DFT results

compound & symmetry & method & result \\
\hline
Ba3Ho2O6 & I4/mmm & the Hubbard-I limit (on PBEsol, with multiplets scaled to measurement) & f ion's valence in the Hubbard-I limit 3; energy to bring an electron from the filled bands into the f shell, in the Hubbard-I limit 6.0 eV \\
EuLu$_2$O$_4$ & No. 62 & the Hubbard-I limit (on PBEsol, with multiplets scaled to measurement) & f ion's valence in the Hubbard-I limit 2 \\
BrHoSe & No. 59 & the Hubbard-I limit (on PBEsol, with multiplets scaled to measurement) & f ion's valence in the Hubbard-I limit 3; energy to bring an electron from the filled bands into the f shell, in the Hubbard-I limit 3.8 eV \\
monoclinic TbCl2F & C2/c, no. 15 & the Hubbard-I limit (on PBEsol, with multiplets scaled to measurement) & f ion's valence in the Hubbard-I limit 3; energy to bring an electron from the filled bands into the f shell, in the Hubbard-I limit 6.1 eV \\
BrSeTb & No. 59 & the Hubbard-I limit (on PBEsol, with multiplets scaled to measurement) & f ion's valence in the Hubbard-I limit 3; energy to bring an electron from the filled bands into the f shell, in the Hubbard-I limit 4.5 eV \\
Gd$_2$O$_5$Zr & No. 63 & the Hubbard-I limit (on PBEsol, with multiplets scaled to measurement) & f ion's valence in the Hubbard-I limit 3; energy to bring an electron from the filled bands into the f shell, in the Hubbard-I limit 8.2 eV \\